DFT results

GW (G₀W₀@r2SCAN) gives delafossite AgRhO$_2$ a computed least direct gap of 1.66 eV, a quasiparticle weight at valence top of 0.71, a quasiparticle weight at conduction bottom of 0.76, a computed band gap with spin-orbit coupling of 1.47 eV and a computed least direct gap with spin-orbit coupling of 1.66 eV. In the lab, it shows a band gap of 1.7 eV (powder, diffuse reflectance).